| compound | symmetry | system | method | remark | result | expt. |
|---|---|---|---|---|---|---|
| trigonal CoAuCu3In intermetallic | P3m1 | - | r²SCAN | - | mean density of states in a window of roughly ±0.2 eV centred on E_F 0.364 states/eV per atom; spin polarisation in the vicinity of the Fermi level -21.18 %; maximum spin magnetic moment on a single atom 1.953 Bohr magnetons | - |
| orthorhombic Zn4SSe2Te | Pmm2 | external pressure of 2 GPa | LDA | - | volume per atom 21.3 Å³/atom | - |
| tetragonal URuGa5 intermetallic | P4/mmm | - | PBEsol | not the ground state | softest optical mode frequency at q = 0 (negative if unstable) 94.10 cm-1 | - |
| orthorhombic Nb2WReS8 (niobium tungsten rhenium sulfide) | Pmm2 | Pmm2 site ordering, fraction of unlike pairs = 0% | r²SCAN+rVV10 | - | mean density of states in a window of roughly ±0.4 eV centred on E_F 0.447 states/eV per atom | - |
| orthorhombic PbCuO2 (lead copper oxide) | Cmmm | - | HSE06 | - | volume per atom 13.9 Å³/atom | - |
| tetragonal InScAl2N4 (indium scandium aluminum nitride) | I-4m2 | - | optB86b-vdW | doubtful: it includes the strain energy of another functional's geometry | E_f -1.07 eV per atom | - |
| CTe2 | Pbcn | - | LDA | doubtful | hole effective mass m_h* harmonically averaged over directions 0.516 m0 | - |
| hexagonal CoCu7 intermetallic | P-6m2 | - | PBEsol | - | E_f 0.30 eV per atom | - |
| trigonal Co3Fe2Pt intermetallic | P3m1 | - | r²SCAN | - | E_f -0.02 eV per atom | - |
| tetragonal WMo4Al3 intermetallic | I4/mcm | - | r²SCAN | - | volume per atom 15.3 Å³/atom | - |
| rhombohedral Al4AsSb3 | R3m | - | SevenNet-l3i5 (machine-learned potential) | without LO-TO splitting | highest phonon wavenumber at q = 0 (without LO–TO splitting) 321 cm-1 | - |
| tetragonal Mg2PdH4 (magnesium palladium hydride) | I4/mmm | - | PET-MAD-S 1.6 (machine-learned potential) | - | volume per atom 9.0 Å³/atom | - |
| tetragonal Cu2AgPS4 | I-42m | - | r²SCAN | - | arithmetic mean of the Voigt and Reuss shear moduli 24.94 GPa; Young's modulus E in the Hill approximation 67.64 GPa; C11 105.0 GPa; C12 71.28 GPa; C13 65.83 GPa | - |
| tetragonal Ti2MnFe intermetallic | P4/mmm | P4/mmm site ordering, fraction of unlike pairs = 33% | LDA | doubtful | volume per atom 12.1 Å³/atom | - |
| triclinic C18H12N6NiS4 | P-1 | external pressure of 1 GPa | r²SCAN+rVV10 | - | volume per atom 11.5 Å³/atom | C18H12N6NiS4 (P-1) at ambient pressure: volume = 12.39 Å³/atom (15 K, diffraction) |
| hexagonal Kr | P63/mmc | - | LDA | - | volume per atom 37.5 Å³/atom | - |
| rhombohedral Hf2V3Os intermetallic | R-3m | - | WC | doubtful: the average over energy may be far from the value at the Fermi level itself, and can even change the other way | mean density of states in a window of roughly ±0.2 eV centred on E_F 0.911 states/eV per atom | - |
| TiPdGe | Pnma | -1.5% biaxial strain in the (100) plane, other dimensions held | PBEsol | - | R at 589 nm 55.44 %; 589 nm refractive index 3.332; extinction coefficient at 589 nm 3.339; 193 nm refractive index 1.637; extinction coefficient at 193 nm 2.034 | - |
| Sb4MnSe8 | R-3m | - | MS0 | - | mean density of states in a window of roughly ±0.4 eV centred on E_F 0.371 states/eV per atom; spin polarisation in the vicinity of the Fermi level 9.09 %; maximum spin magnetic moment on a single atom 4.099 Bohr magnetons | - |
| La3BiSe2 | P-3m1 | +0.5% biaxial strain in the (0001) plane | PBEsol | - | mean density of states in a window of roughly ±0.2 eV centred on E_F 0.488 states/eV per atom; energy relative to the unstrained structure 0.367 meV per atom; average in-plane normal stress (+ tensile, − compressive) 0.417 GPa | - |
| monoclinic C18H10Cl2P2 | P21/c | - | r²SCAN+D3(BJ) | - | E_f -0.02 eV per atom | - |
| Zn2Hf7O16 | R-3 | - | r²SCAN | - | volume per atom 11.7 Å³/atom | - |
| Mo4Cu3 | Fmmm | - | BEEF-vdW | doubtful: it includes the strain energy of another functional's geometry | E_f 0.25 eV per atom | - |
| orthorhombic CoPd2 intermetallic | Cmcm | magnetic configuration: parallel | LDA | - | volume per atom 13.0 Å³/atom | - |